DFT results

- Cs₂PdI₂F₄ [C2/m, monoclinic], (010) in-plane biaxial strain of +1.2%: GGA-PBE distance from I to its farthest first-shell neighbor 3.047 Å
- LaRuSi [P4/nmm, tetragonal]: GGA-PBEsol (remark: without LO-TO splitting) highest phonon wavenumber at q = 0 (without LO–TO splitting) 360 cm^-1
- GeSiS₂Se₂ [P1, triclinic], P1 site ordering, fraction of unlike pairs = 58%: PET-OMAD-S (machine-learned potential) heat of formation -0.41 eV/atom
- Fe₂MnNi [P4/mmm, tetragonal]: GGA-PBEsol (remark: doubtful) heat of formation -0.03 eV/atom
- rutile tungsten dioxide, (001) in-plane biaxial strain of -1.2%: LDA mean atomic volume 10.6 Å³ per atom; vs experiment: unstrained WO2 (P21/c): volume 11.09 Å³/atom (diffraction)
- Pd3NiGe2Si2 [Pm]: GGA-PBEsol shortest Pd–neighbor distance in the first coordination shell 2.350 Å, distance from Pd to its farthest first-shell neighbor 2.908 Å
- ilmenite-type magnesium metastannate, 2.5 GPa: HSE06@PBE calculated band gap E_g 4.57 eV; vs experiment: MgSnO3 (phase not stated): optical gap 3.38 eV (film, direct allowed, spray-deposited from 1:1 Mg:Sn solution, annealed at 500 C, Tauc plot)
- MoSeTe [P6̄m2, hexagonal], (0001) in-plane biaxial strain of +2.25%: LDA (remark: doubtful: the gap is so narrow that the bands may be inverted) hole effective mass (harmonic mean over directions) 0.793 m0
- Ag₂CuSn [P2₁/m, monoclinic], (001) in-plane biaxial strain of +1%: GGA-PBE density of states within about 0.2 eV of the Fermi energy 0.250 states/eV per atom
- InGaSSe, atomically thin sheet: r²SCAN ionization energy 6.27 eV
- W₂Si [I4/mcm, tetragonal]: revPBE density of states within about 0.2 eV of the Fermi energy 0.550 states/eV per atom
- Ta₂O₄S [C2/m, monoclinic]: GGA-PBEsol (remark: without LO-TO splitting) highest phonon wavenumber at q = 0 (without LO–TO splitting) 933 cm^-1
- rutile SnO2 [P42/mnm], -1% biaxial strain in the (001) plane: rigid-ion Morse (force field) mean atomic volume 11.8 Å³ per atom; vs experiment: unstrained SnO2 (P42/mnm): volume 11.91 Å³/atom (diffraction)
- sodium niobate [R3m, rhombohedral]: SCAN calculated lowest direct bandgap 3.748 eV; vs experiment: NaNbO3 (Pbcm): smallest direct gap 4.45 eV (295 K, spectroscopic ellipsometry)
- CaMg3H8 [Immm]: GGA-PBEsol distance from H to its farthest first-shell neighbor 2.384 Å
- magnesium tin nitride [R3m, rhombohedral]: r²SCAN Voigt–Reuss–Hill shear modulus 62.40 GPa, Hill-averaged Young's modulus 161.2 GPa, C11 245.9 GPa, C12 88.98 GPa, C13 60.92 GPa, C33 246.3 GPa
- NaCu₃O₂ [R3̄m, rhombohedral]: vdW-DF calculated lowest direct bandgap 1.191 eV
- AuCu3-type ThSn₃: r²SCAN+SOC mean atomic volume 26.7 Å³ per atom; vs experiment: volume 26.31 Å³/atom (diffraction)
- aluminum nitride, +1.2% uniaxial deformation along [0001]: GGA-PBEsol calculated lowest direct bandgap 4.121 eV; vs experiment: unstrained AlN (wurtzite, P63mc): band gap 6.2 eV (300 K, direct)
- B2 YAg: GGA-PBE (remark: without LO-TO splitting) highest phonon wavenumber at q = 0 (without LO–TO splitting) 117 cm^-1
- TiCr₃O₆ [R3, rhombohedral]: GGA-PBE heat of formation -2.21 eV/atom
- Te₂Ta₂S₉ [Fdd2, orthorhombic]: GGA-PBEsol density 4.903 g/cm^3, average distance from each atom to its closest neighbor 2.347 Å, lattice parameter along the a axis 8.801 Å, lattice parameter b 33.11 Å, lattice parameter c 8.420 Å, average distance from the S site to the atoms in its nearest-neighbour shell 2.414 Å
- EuIn₂Si₂ [P4mm, tetragonal], -2.4% uniaxial deformation along [001]: GGA-PBEsol maximum local spin moment 6.550 μ_B, strain energy E_s 3.088 meV atom⁻¹, uniaxial stress σ (positive in tension) -1.332 GPa
- GeHf₃C₃Sn [R3m, rhombohedral]: GGA-PBEsol heat of formation 0.10 eV/atom